DFT (r2SCAN) predicts that BrS3Sb2ScSe (space group #8) has a formation energy from the elements of -0.98 eV/atom. DFT (PBEsol) predicts that HfZrPdZn (space group P4mm) has a formation energy from the elements of -0.43 eV/atom. hybrid DFT (HSE06) predicts that In3GaPAs3 (space group P3m1) has an average volume per atom of 26.4 Å³ per atom. When Cu2S4SiZn (orthorhombic, wurtzite-derived, Pmn21) is measured, the band gap is 3.04 eV. vdW-DF-cx gives wurtz-kesterite Cu2S4SiZn a theoretical band gap Eg of 1.83 eV. hybrid DFT (HSE06) gives AgLa (space group #221) (on the lattice of LaIn) (remark: without LO-TO splitting) a highest Γ-point phonon frequency of 79 1/cm. DFT (r2SCAN) predicts that CdZn4SSe4 (space group Imm2) has a lowest zone-center optical phonon frequency (negative if imaginary) of 41.34 1/cm, an average lattice thermal conductivity at 300 K of 6.957 W/m-K and a directionally averaged lattice thermal conductivity at 300 K without isotope scattering of 7.163 W/m-K. Experimentally, unstrained Ga2Se3 (phase not stated) has a band gap of 1.98 eV. DD-RSH-CAM predicts that Ga2Se3 (space group I41md) (+1.2% biaxial strain in the (001) plane) has a theoretical band gap Eg of 3.29 eV. DFT (r2SCAN) predicts that P2Pd2Zr (space group #164) has a basal-plane ρe-ph at 300 K of 25.53 μΩ·cm, a c-axis electron-phonon resistivity at 300 K of 21.53 μΩ·cm, an electron-phonon coupling constant λ of 0.639 and a mean free path of electrons at 300 K of 4.036 nm. DFT (r2SCAN) predicts that InAl3P2As2 (space group Amm2) (+3.6% uniaxial strain along [100]) has a unit-cell edge length a of 4.152 Å, a b-axis length of 8.042 Å, a unit-cell edge length c of 11.15 Å, a density ρ of 3.636 g/cm^3, an avg. NN distance rNN of 2.435 Å and a minimum first-shell coordination distance d_min of P of 2.396 Å. optPBE-vdW predicts that CGaGd3 (space group #221) has a magnetic moment of 4.24 Bohr magnetons per atom. r2SCAN+D3(BJ) gives BC4CuN4 (space group #215) (-2.4% biaxial strain in the (111) plane) a strain-induced change in total energy of 2.324 meV atom⁻¹ and an average in-plane normal stress (+ tensile, − compressive) of -0.933 GPa. r2SCAN+D3(BJ) predicts that MoNb3Ru2 (space group #38) has an average volume per atom of 15.8 Å³ per atom. DFT (r2SCAN) predicts that GeSiO4 (space group I41md) (+1% uniaxial strain along [110]) has a unit-cell edge length a of 6.098 Å, a unit-cell edge length c of 5.536 Å, a density ρ of 5.316 g/cm^3, an avg. NN distance rNN of 1.783 Å, a minimum first-shell coordination distance d_min of O of 1.759 Å and a distance from oxygen to the furthest atom in its first coordination sphere of 1.881 Å. DFT (PBEsol) gives A15 PtTi3 an electronic density of states near the Fermi level (within about 0.2 eV) of 1.219 states/eV per atom. DFT (PBEsol) predicts that Ta2VB4 (space group Immm) has a bulk modulus K of 297 GPa. In experiments on unstrained Mg2O4Si (Fd-3m), the volume is 9.36 Å³/atom (diffraction). SevenNet-l3i5 (machine-learned potential) gives spinel Mg2O4Si (+2% biaxial strain in the (110) plane) an average volume per atom of 9.9 Å³ per atom. DFT (PBEsol) gives CsICl6 (space group R-3m) a theoretical band gap Eg of 2.14 eV. DFT (PBEsol) gives BiIn2LiS2 (space group #119) a second-order elastic constant C33 of 29.69 GPa, a second-order elastic constant C44 of 17.11 GPa, a ν (Hill average) of 0.341, a longitudinal wave velocity of the polycrystalline aggregate of 3.094 km/s, a polycrystalline shear wave velocity of 1.520 km/s and a ΘD (elastic) of 170.2 K. DFT (r2SCAN) gives FrTlIBr (space group P2/m) a density ρ of 5.421 g/cm^3, an avg. NN distance rNN of 3.568 Å, a unit-cell edge length a of 8.931 Å, a b-axis length of 5.137 Å, a unit-cell edge length c of 8.972 Å and a β (conventional cell) of 109.3 deg. DFT (r2SCAN) predicts that Cl4Rb2Zn (space group #139) (on the lattice of Rb2CdCl4) has a theoretical band gap Eg of 3.97 eV. DFT (r2SCAN) predicts that MgMn3SSeTe2 (space group #6) (remark: not the ground state) has an average volume per atom of 28.1 Å³ per atom. hybrid DFT (HSE06) predicts that Au2MgZn (space group #123) has an electronic density of states near the Fermi level (within about 0.2 eV) of 0.202 states/eV per atom. DFT (PBEsol) predicts that Sb2CrO2Te3 (space group I4/mmm) has a formation energy from the elements of -0.46 eV/atom. DFT (r2SCAN) gives As2KTa (space group #122) (-0.8% biaxial strain in the (001) plane) a strain-induced change in total energy of 0.445 meV atom⁻¹ and an average in-plane normal stress (+ tensile, − compressive) of -0.264 GPa.